DFT results

Task: estimate the HSE06 hybrid DFT result for tetragonal K₂PdCl₄ (#123) (+3.6% equibiaxial strain in (100), other strain components zero).
Answer: calculated minimum direct band gap 2.940 eV
In experiments on unstrained K2PdCl4 (P4/mmm), the optical gap is 1.83 eV (single crystal, 8 K, optical absorption).

Q: What does HSE06 hybrid DFT give for a 2D slab of ordered GaSe₀.₅S₀.₅ (+2% uniaxial strain along the shortest lattice vector, other dimensions fixed)?
A: The calculated minimum direct band gap is 2.806 eV.

Task: estimate the HSEsol result for a 2D slab of SnGeBi₄Te₈ (uniaxially strained in-plane by -1%, normal to a shortest lattice vector).
Answer: calculated minimum direct band gap 0.699 eV

Task: estimate the AM05 result for GaAl5N6 (R3).
Answer: calculated minimum direct band gap 3.715 eV

Q: What does DFT (PBEsol) give for cubic ordered AlSb₀.₂₅As₀.₇₅ (#215) (+1.5% equibiaxial strain in (001))?
A: The calculated minimum direct band gap is 0.622 eV.

Task: estimate the PBE0 result for monoclinic ordered AlP₀.₅As₀.₅ (#6).
Answer: calculated minimum direct band gap 2.722 eV

Q: What does r2SCAN meta-GGA give for orthorhombic InGa₃AlSb₅ (#44)?
A: The calculated minimum direct band gap is 0.204 eV.

Task: estimate the HSE06@PBE result for rhombohedral Li₇TaO₆ (#146).
Answer: calculated minimum direct band gap 6.630 eV

Task: estimate the DFT-LDA result for a 2D slab of SnGeS₂Se₂.
Answer: calculated minimum direct band gap 0.315 eV

Q: What does PBE0@PBE give for trigonal PbZnI₄ (#156)?
A: The calculated minimum direct band gap is 3.392 eV.

Task: estimate the DFT (PBEsol) result for trigonal Al₃PAs₂ (#156) (+0.5% equibiaxial strain in (0001)).
Answer: calculated minimum direct band gap 2.054 eV

Q: What does HSE06@PBE give for trigonal Mg₄GeSiO₈ (#156)?
A: The calculated minimum direct band gap is 5.607 eV.

Q: What does PBE0@PBE give for monoclinic ordered Ge₀.₄Si₀.₆ (#8)?
A: The calculated minimum direct band gap is 2.037 eV.

Q: What does HSE06@PBE give for a 2D slab of ordered MoS₀.₅Se₁.₅?
A: The calculated minimum direct band gap is 2.114 eV.

Q: What does HSE06@PBE give for rhombohedral ordered Ge₀.₂₅Si₀.₇₅ (#160) (external pressure of 1.5 GPa)?
A: The calculated minimum direct band gap is 1.729 eV.

Task: estimate the rev-vdW-DF2 result for trigonal LaGe₂SbTe₅ (#156) (with the lattice vectors of YGe₂SbTe₅).
Answer: calculated minimum direct band gap 0.620 eV

Q: What does GW (G₀W₀@PBE) give for cubic BaSe (#225) (with the lattice vectors of BaS)?
A: The calculated minimum direct band gap is 3.122 eV.
Experiment gives unstrained BaSe (NaCl type, Fm-3m) a smallest direct gap of 3.66 eV (single crystal, 2 K, direct gap at X point).

Q: What does DFT (PBEsol) give for cubic Li₃As (#225)?
A: The calculated minimum direct band gap is 2.358 eV.

Task: estimate the DFT-LDA result for hexagonal ordered W₀.₇₅Mo₀.₂₅Te₂ (#187).
Answer: calculated minimum direct band gap 0.972 eV

Task: estimate the HSE06@PBE result for orthorhombic ordered Mg₀.₂₅Zn₀.₇₅O (#25).
Answer: calculated minimum direct band gap 3.016 eV
In the lab, Mg0.25Zn0.75O (alloy, wurtzite, P63mc) shows a band gap of 3.8 eV (film, 300 K, optical absorption).

Task: estimate the DFT (PBE) result for a 2D slab of AlBN₂.
Answer: calculated minimum direct band gap 3.381 eV

Q: What does HSE06@PBE give for paraelectric SbSI (#62) ([010] axis strained uniaxially by +2.4%)?
A: The calculated minimum direct band gap is 2.420 eV.
Experiment gives unstrained SbSI (paraelectric, Pnma) a smallest direct gap of 1.88 eV (along c, 298 K, E parallel to c, absorption edge).

Q: What does HSE06 hybrid DFT give for trigonal ScCu₂GaO₄ (#164) (uniaxial [0001] strain of +1.6%, laterally clamped)?
A: The calculated minimum direct band gap is 3.537 eV.

Q: What does PW91 give for a 2D slab of GaTe (+6% in-plane uniaxial strain perpendicular to the shortest lattice vector, other dimensions fixed)?
A: The calculated minimum direct band gap is 1.116 eV.

Q: What does HSEsol give for tetragonal RbNaPb₂Br₆ (#123)?
A: The calculated minimum direct band gap is 1.728 eV.

Q: What does PBE0 give for trigonal SnPtS₄ (#164)?
A: The calculated minimum direct band gap is 2.829 eV.

Task: estimate the HSEsol result for tetragonal Ga₂BiSe₄ (#126).
Answer: calculated minimum direct band gap 2.790 eV

Task: estimate the GLLB-SC result for rhombohedral ordered CaSe₀.₅Te₀.₅ (#166) (-1% equibiaxial strain in (10-10)).
Answer: calculated minimum direct band gap 3.941 eV

Q: What does HSE06@PBE give for a 2D slab of TlGaTe₂ (uniaxially strained in-plane by -0.75%, normal to a shortest lattice vector)?
A: The calculated minimum direct band gap is 1.289 eV.

Task: estimate the DFT (PBE) result for orthorhombic ordered Cs₀.₅Na₀.₅Cl (#63) (with the lattice vectors of CsInCl₂).
Answer: calculated minimum direct band gap 4.118 eV

Task: estimate the GW (G₀W₀@PBE) result for BaAg2S2 (P-3m1).
Answer: calculated minimum direct band gap 1.642 eV

Q: What does HSE06@PBE give for InAlAsP (Pmn21)?
A: The calculated minimum direct band gap is 2.019 eV.